| formula | space group | theory | remark | result | expt. |
|---|---|---|---|---|---|
| bismuth manganese vanadium oxide BiMnVO5 | P-1 | r2SCAN+U | - | maximum magnetic moment on an individual atom 4.16 Bohr magnetons; magnetization 0.00 T; energetic preference for ferromagnetism over the lowest-lying alternative ordering -1 meV per magnetic atom | - |
| iron nickel phosphide Fe3Ni3P2 | C2 | r2SCAN | - | maximum magnetic moment on an individual atom 2.77 Bohr magnetons; magnetization 0.00 T; absolute DOS spin polarization at EF 0.00 %; energetic preference for ferromagnetism over the lowest-lying alternative ordering -9 meV per magnetic atom | - |
| Sr2Ir2O7 | Fd-3m | r2SCAN | the magnetic order is undecided | maximum magnetic moment on an individual atom 0.19 Bohr magnetons; magnetization 0.08 T; absolute DOS spin polarization at EF 59 %; energetic preference for ferromagnetism over the lowest-lying alternative ordering 2 meV per magnetic atom | - |
| BiCoO5P | P21/c | r2SCAN+U | - | maximum magnetic moment on an individual atom 2.61 Bohr magnetons; magnetization 0.00 T; energetic preference for ferromagnetism over the lowest-lying alternative ordering -3 meV per magnetic atom | - |
| aluminum titanium vanadium nitride AlTi2V2N3 | P63/mmc | r2SCAN | - | maximum magnetic moment on an individual atom 0.92 Bohr magnetons; magnetization 0.00 T; absolute DOS spin polarization at EF 0.00 %; energetic preference for ferromagnetism over the lowest-lying alternative ordering -53 meV per magnetic atom | - |
| manganese hafnium selenide Mn2HfSe6 | P-3m1 | r2SCAN+rVV10 | the magnetic order is undecided | maximum magnetic moment on an individual atom 3.38 Bohr magnetons; magnetization 0.35 T; absolute DOS spin polarization at EF 86 %; energetic preference for ferromagnetism over the lowest-lying alternative ordering 0.0 meV per magnetic atom | - |
| intermetallic CoIr7 | Fm-3m | r2SCAN | the magnetic order is undecided | maximum magnetic moment on an individual atom 2.28 Bohr magnetons; magnetization 0.35 T; absolute DOS spin polarization at EF 11 %; energetic preference for ferromagnetism over the lowest-lying alternative ordering 3 meV per magnetic atom | - |
| Cs2NiN4O12 | P-1 | r2SCAN+rVV10 | the magnetic order is undecided | maximum magnetic moment on an individual atom 1.63 Bohr magnetons; magnetization 0.08 T; energetic preference for ferromagnetism over the lowest-lying alternative ordering 0.0 meV per magnetic atom | - |
| terbium tungsten phosphide Tb16WP15 | Im-3m | r2SCAN | 4f moments left out | maximum magnetic moment on an individual atom 2.66 Bohr magnetons; magnetization 0.00 T; absolute DOS spin polarization at EF 0.00 %; energetic preference for ferromagnetism over the lowest-lying alternative ordering -59 meV per magnetic atom | - |
| vanadium molybdenum oxide V4Mo2O13 | C2/m | r2SCAN+U | - | maximum magnetic moment on an individual atom 0.95 Bohr magnetons; magnetization 0.30 T; absolute DOS spin polarization at EF 100 %; energetic preference for ferromagnetism over the lowest-lying alternative ordering 10 meV per magnetic atom | - |
| spinel tricobalt tetrasulfide | - | BEEF-vdW | - | maximum magnetic moment on an individual atom 1.49 Bohr magnetons; magnetization 0.00 T; energetic preference for ferromagnetism over the lowest-lying alternative ordering -87 meV per magnetic atom | - |
| lutetium aluminum technetium oxide Lu17Al6TcO36 | P1 | r2SCAN | the magnetic order is undecided | maximum magnetic moment on an individual atom 1.23 Bohr magnetons; magnetization 0.03 T; energetic preference for ferromagnetism over the lowest-lying alternative ordering 0.0 meV per magnetic atom | - |
| manganese vanadium oxide Mn2V3O8 | C2/m | HSE06 | - | maximum magnetic moment on an individual atom 4.17 Bohr magnetons; magnetization 0.00 T; energetic preference for ferromagnetism over the lowest-lying alternative ordering -8 meV per magnetic atom | - |
| Mg8Cd16Zn7CrSe32 | C2 | r2SCAN+rVV10 | the magnetic order is undecided | maximum magnetic moment on an individual atom 3.42 Bohr magnetons; magnetization 0.03 T; energetic preference for ferromagnetism over the lowest-lying alternative ordering 0.0 meV per magnetic atom | - |
| strontium vanadium oxide Sr16V12O39 | P1 | r2SCAN+U | the magnetic order is undecided | maximum magnetic moment on an individual atom 1.31 Bohr magnetons; magnetization 0.03 T; energetic preference for ferromagnetism over the lowest-lying alternative ordering -8 meV per magnetic atom | - |
| intermetallic CoAuSn2 | P-3m1 | r2SCAN+rVV10 | the magnetic order is undecided | maximum magnetic moment on an individual atom 0.58 Bohr magnetons; magnetization 0.00 T; absolute DOS spin polarization at EF 0.00 %; energetic preference for ferromagnetism over the lowest-lying alternative ordering -3 meV per magnetic atom | - |
| Ni31In | I4/mmm | r2SCAN | - | maximum magnetic moment on an individual atom 0.84 Bohr magnetons; magnetization 0.75 T; absolute DOS spin polarization at EF 76 %; energetic preference for ferromagnetism over the lowest-lying alternative ordering 29 meV per magnetic atom | - |
| calcium nickel carbide CaNi4C | P6/mmm | r2SCAN | - | maximum magnetic moment on an individual atom 0.33 Bohr magnetons; magnetization 0.00 T; absolute DOS spin polarization at EF 0.00 %; energetic preference for ferromagnetism over the lowest-lying alternative ordering -4 meV per magnetic atom | - |
| intermetallic Rh2Pd13 | P-1 | r2SCAN | - | maximum magnetic moment on an individual atom 1.43 Bohr magnetons; magnetization 0.44 T; absolute DOS spin polarization at EF 70 %; energetic preference for ferromagnetism over the lowest-lying alternative ordering 91 meV per magnetic atom | - |
| intermetallic YMgCo2Ni2 | Imm2 | PBEsol | - | maximum magnetic moment on an individual atom 1.12 Bohr magnetons; magnetization 0.35 T; absolute DOS spin polarization at EF 57 %; energetic preference for ferromagnetism over the lowest-lying alternative ordering 10 meV per magnetic atom | - |
| gadolinium silver oxide Gd2AgO4 | Cmce | r2SCAN | - | maximum magnetic moment on an individual atom 6.85 Bohr magnetons; magnetization 0.00 T; energetic preference for ferromagnetism over the lowest-lying alternative ordering -5 meV per magnetic atom | - |
| lithium copper ruthenium oxide LiCu3Ru2O6 | C2/m | r2SCAN | - | maximum magnetic moment on an individual atom 1.13 Bohr magnetons; magnetization 0.00 T; energetic preference for ferromagnetism over the lowest-lying alternative ordering -3 meV per magnetic atom | - |
| perovskite CdVO3 | Pnma | r2SCAN | the magnetic order is undecided | maximum magnetic moment on an individual atom 0.83 Bohr magnetons; magnetization 0.22 T; absolute DOS spin polarization at EF 100 %; energetic preference for ferromagnetism over the lowest-lying alternative ordering 2 meV per magnetic atom | - |
| Mn5Mg4Te3O18 | P-1 | r2SCAN+U | the magnetic order is undecided | maximum magnetic moment on an individual atom 4.18 Bohr magnetons; magnetization 0.17 T; energetic preference for ferromagnetism over the lowest-lying alternative ordering -9 meV per magnetic atom | - |
| Sc16CoGe15O56 | R-3m | r2SCAN | the magnetic order is undecided | maximum magnetic moment on an individual atom 0.87 Bohr magnetons; magnetization 0.01 T | - |
| intermetallic Ni3Pd4 | C2/m | OFR2 | - | maximum magnetic moment on an individual atom 0.91 Bohr magnetons; magnetization 0.47 T; absolute DOS spin polarization at EF 78 %; energetic preference for ferromagnetism over the lowest-lying alternative ordering 47 meV per magnetic atom | - |
| Zr2V6Sb9 | P4/nmm | r2SCAN | - | maximum magnetic moment on an individual atom 1.74 Bohr magnetons; magnetization 0.00 T; absolute DOS spin polarization at EF 0.00 % | - |
| KRuO4 | I41/a | HSE06 | - | maximum magnetic moment on an individual atom 0.38 Bohr magnetons; magnetization 0.00 T; energetic preference for ferromagnetism over the lowest-lying alternative ordering -5 meV per magnetic atom | ordered moment 0.57 μB (for Ru, 3.5 K, neutron powder diffraction) |
| Cu20O40As7Se | P1 | r2SCAN+U | the magnetic order is undecided | maximum magnetic moment on an individual atom 0.71 Bohr magnetons; magnetization 0.13 T; absolute DOS spin polarization at EF 99 %; energetic preference for ferromagnetism over the lowest-lying alternative ordering -3 meV per magnetic atom | - |
| Ca7CrSi8Te8O48 | C2 | r2SCANh | the magnetic order is undecided | maximum magnetic moment on an individual atom 3.36 Bohr magnetons; magnetization 0.06 T | - |
| intermetallic Mn3Sn | Pm-3m | r2SCAN | - | maximum magnetic moment on an individual atom 4.07 Bohr magnetons; magnetization 0.73 T; absolute DOS spin polarization at EF 21 %; energetic preference for ferromagnetism over the lowest-lying alternative ordering -108 meV per magnetic atom | Mn3Sn (hexagonal, AB-stacked breathing kagome, P63/mmc): ordered moment 3 μB (for Mn, neutron diffraction) |
| MnCd4TeSe4 | I-4 | r2SCAN+rVV10 | the magnetic order is undecided | maximum magnetic moment on an individual atom 4.31 Bohr magnetons; magnetization 0.20 T; energetic preference for ferromagnetism over the lowest-lying alternative ordering -4 meV per magnetic atom | - |